Calculations on GaAgPt2 (I4/mmm, #139) with DFT (r2SCAN) yield a lowest optical phonon at the zone centre (negative if imaginary) of 92.40 cm⁻¹.
Calculations on vulcanite CuTe (Pmmn) with rVV10 yield a lowest optical phonon at the zone centre (negative if imaginary) of 64.03 cm⁻¹.
With revPBE0, we obtain for ordered AlP0.5Sb0.5 (P3m1, #156) (+3% [11-20] uniaxial strain) a computed smallest direct gap of 1.411 eV.
Calculations on Cd2HgSSe2 (P3m1, #156) with DFT (r2SCAN) yield a computed band gap of 0.3 eV.
Calculations on Al2AuTi3 (P4/mmm, #123) with MACE-MPA-0 (machine-learned potential) yield a shear modulus (Hill average) of 62.68 GPa, a Young's modulus (Hill average) of 162.6 GPa, an elastic constant C11 of 203.1 GPa, an elastic constant C12 of 74.80 GPa, an elastic constant C13 of 114.0 GPa and an elastic constant C33 of 192.6 GPa.
Calculations on Ba3GeO5 (P-43m) with PBEsol+D3 yield a volume of 19 Å³ per atom.
Calculations on CdHgZn2Se4 (P3m1) with TM yield a mean electron mass of 0.06 electron masses.
Calculations on Sn3PtS6Se2 (P3m1) with hybrid DFT (HSE06) yield a computed band gap of 1.0 eV.
Calculations on MgZnCdSe3 (P21) with DFT (PBEsol) yield a mean distance from Zn to its 4 nearest neighbours of 2.444 Å and a mean distance from Cd to its 4 nearest neighbours of 2.634 Å.
With RS-DDH, we obtain for SnPb2Br6 (R-3m, #166) a computed smallest direct gap of 3.539 eV.
With DD-RSH-CAM, we obtain for gallium niobate (GaNbO4) (I-4, #82) a computed smallest direct gap of 9.440 eV.
Calculations on Si2Ge3C (Imm2) (+0.5% biaxial strain in the (001) plane) with DFT (r2SCAN) yield a density of states within about 0.2 eV of the Fermi level of 0.024 states/eV per atom, an energy relative to the unstrained cell of 0.542 meV/atom and a mean in-plane stress, positive in tension of 0.968 GPa.
With DFT (r2SCAN), we obtain for ZnAgAu2 (P4/mmm, #123) (at 8 GPa) a lowest optical phonon at the zone centre (negative if imaginary) of 69.41 cm⁻¹.
With AM05, we obtain for tungsten diarsenide (WAs2) (P6_3/mmc, #194) an elastic constant C44 of 60.11 GPa, a Poisson's ratio (Hill average) of 0.309, a longitudinal speed of sound in a polycrystal of 4.380 km/s, a transverse speed of sound in a polycrystal of 2.303 km/s and an elastic Debye temperature of 288.6 K.
Calculations on MgLiRbO2 (C2/m, #12) with optB86b-vdW yield a computed smallest direct gap of 3.518 eV.
With DFT (r2SCAN), we obtain for PdWNbZr (Immm, #71) (-1% [010] uniaxial strain) a density of states within about 0.2 eV of the Fermi level of 0.725 states/eV per atom, an energy relative to the unstrained cell of 0.690 meV/atom and a uniaxial stress, positive in tension of -1.488 GPa.
Calculations on iron(III) niobate (FeNbO4) (Pnc2, #30) (using the ScNbO4 cell parameters) with hybrid DFT (HSE06) yield a computed band gap of 3.1 eV. Experimentally, unstrained FeNbO4 (alloy, Pbcn) has a band gap of 2.08 eV (photoelectrochemical spectral response).
Calculations on NiWB (Cmcm, #63) (using the TaNiB cell parameters) with DFT (r2SCAN) yield a density of states within about 0.2 eV of the Fermi level of 0.497 states/eV per atom, a Drude plasma energy (mean over directions) of 4.841 eV and a resistivity times mean free path, ρλ (mean over directions) of 10.36 10⁻¹⁶ Ω m².
With DFT (PBEsol), we obtain for ZnPbSeTe (Cc, #9) a bulk modulus of 34 GPa.
Calculations on PdTa3 (Pm-3n, #223) with rev-vdW-DF2 yield a volume of 17 Å³ per atom.
With DFT (PBEsol), we obtain for FeCsF6 (R-3m, #166) (using the FrFeF6 cell parameters) a largest spin moment on one atom of 2.243 μB.
Calculations on LiS8 (P-1) with rVV10 yield a density of 2.258 g/cm³, a mean distance to the nearest neighbour of 1.995 Å, a lattice constant a of 5.194 Å, a lattice constant b of 6.439 Å, a lattice constant c of 6.546 Å and a mean distance from the S site to its first shell of neighbours of 1.928 Å.
With DFT (PBEsol), we obtain for Ga4Cu2Sc (R-3m, #166) (using the ScIr2Ga4 cell parameters) a resistivity at 300 K of 23 μΩ cm.
Calculations on ordered Sn1.5Ge1.5Pb (R3m, #160) with hybrid DFT (HSE06) yield a volume of 32 Å³ per atom.